{"formula": "Sc2NiSi", "sg": "Amm2", "xc": "r2SCAN", "average volume per atom [Å³ per atom]": 17.4}
{"formula": "TbMoB4", "sg": "Pbam", "xc": "r2SCAN", "average volume per atom [Å³ per atom]": 10.6}
{"formula": "InGeSe3", "sg": "P-31m", "xc": "r2SCAN+rVV10", "average volume per atom [Å³ per atom]": 25.6}
{"formula": "BaBS3", "sg": "P1", "xc": "r2SCAN", "average volume per atom [Å³ per atom]": 25.8}
{"formula": "CdSnGeAsP", "sg": "P1", "xc": "r2SCAN", "average volume per atom [Å³ per atom]": 24.1}
{"formula": "KRuP", "sg": "P4/nmm", "xc": "r2SCAN+rVV10", "average volume per atom [Å³ per atom]": 27.1}
{"formula": "LiCr3O(PO4)3", "sg": "P2_1/m", "xc": "HSE06", "average volume per atom [Å³ per atom]": 11.6}
{"formula": "AlSbO4 (aluminum antimonate)", "sg": "I-4", "xc": "r2SCAN", "average volume per atom [Å³ per atom]": 19.1}
{"formula": "rock-salt SnTe", "sg": "Fm-3m", "xc": "PBEsol", "average volume per atom [Å³ per atom]": 31.0, "measured": "volume = 31.45 Å³/atom (diffraction)"}
{"formula": "LiMo3O(PO4)3", "sg": "P2_1/m", "xc": "r2SCAN+U", "average volume per atom [Å³ per atom]": 13.1}
{"formula": "Nb7Ru6B8", "sg": "P6/m", "xc": "r2SCAN", "average volume per atom [Å³ per atom]": 11.7}
{"formula": "Hg3AsBr3", "sg": "Pnma", "xc": "r2SCAN+rVV10", "average volume per atom [Å³ per atom]": 28.9}